Q: What does HSEsol give for CoCl2 [P-3m1, trigonal]?
A: The computed E_gap is 4.0 eV.
Experimentally, CoCl2 (R-3m) has an optical gap of 3.35 eV (single crystal, charge-transfer absorption edge).

Task: estimate the LDA result for AlVO3 [Pm-3m].
Answer: computed E_gap 0.0 eV

Q: What does PBEsol give for InGa2BN4 [P3m1, trigonal] (using the InAl2BN4 cell parameters)?
A: The computed E_gap is 1.1 eV.

Q: What does PBE give for RuCoNi [P3m1] (+3% biaxial strain in the (0001) plane)?
A: The computed E_gap is 0.0 eV.

Q: What does HSE06 give for ordered Ba0.5Sr0.5Hf0.5Zr0.5O3 [P42/m, tetragonal] (using the BaSrZrTiO6 cell parameters)?
A: The computed E_gap is 5.4 eV.

Task: estimate the PBE+D3(BJ) result for MoSeTe [R3m, rhombohedral].
Answer: computed E_gap 0.6 eV

Q: What does WC give for Pb3HfSn2O9 [Cmmm]?
A: The computed E_gap is 2.3 eV.

Task: estimate the PBE result for TaSi3C4 [P3m1, trigonal] (uniaxial strain ∥ [11-20]: +1.6%, transverse dimensions constant).
Answer: computed E_gap 0.0 eV

Task: estimate the PBE result for a free-standing 2D crystal of GeSe.
Answer: computed E_gap 1.1 eV

Q: What does HSE06@PBE give for ZnP2O6 [Cc]?
A: The computed E_gap is 6.9 eV.

Q: What does PBE give for FeCoF4 [Cmmm]?
A: The computed E_gap is 0.0 eV.

Q: What does rev-vdW-DF2 give for a sheet of GeSb2Se4 (remark: doubtful: the gap is so narrow that the bands may be crossed or inverted)?
A: The computed E_gap is 0.1 eV.

Task: estimate the PBE result for ordered InAs0.5P0.5 [P-4m2, tetragonal] (ε_biax = +2.4% in the (001) plane, all other strains zero).
Answer: computed E_gap 0.0 eV

Q: What does r2SCAN give for YSc2AlN4 [P2/m, monoclinic]?
A: The computed E_gap is 0.7 eV.

Task: estimate the PBE result for YLuO3 [P21/m, monoclinic] (using the LaLuO3 cell parameters).
Answer: computed E_gap 4.0 eV

Q: What does r2SCAN give for 1T-HfS2 [P-3m1] (-3.6% biaxial strain in the (0001) plane, other dimensions held)?
A: The computed E_gap is 0.6 eV.
As measured, unstrained HfS2 (P-3m1) has a band gap of 2.0 eV (indirect).

Q: What does SCAN give for IrAuGe2 [Pmn21, orthorhombic]?
A: The computed E_gap is 0.0 eV.

Task: estimate the TPSS result for ordered MgHf0.5Ti0.5O3 [Fm-3m, cubic].
Answer: computed E_gap 1.2 eV

Task: estimate the HSEsol result for Cd4ZnSe4Te [R3m] (-1% uniaxial strain along [0001]).
Answer: computed E_gap 0.7 eV

Q: What does PBE give for Nb2W5 [C2/m, monoclinic] (+2% [100] uniaxial strain)?
A: The computed E_gap is 0.0 eV.

Q: What does HSE06@PBE give for Ga5AlP6 [Pm, monoclinic]?
A: The computed E_gap is 2.2 eV.

Q: What does HSE06 give for BaSb2O6 [P-31m]?
A: The computed E_gap is 4.7 eV.

Task: estimate the HSE06@PBE result for t-HfO2 (under +4.5% shear between [001] and [100]).
Answer: computed E_gap 6.6 eV
Experimentally, HfO2 (phase not stated) has a band gap of 6.0 eV (gate dielectric).

Task: estimate the LDA result for In2Al2NAs3 [Pm, monoclinic] (+1.2% [100] uniaxial strain).
Answer: computed E_gap 0.0 eV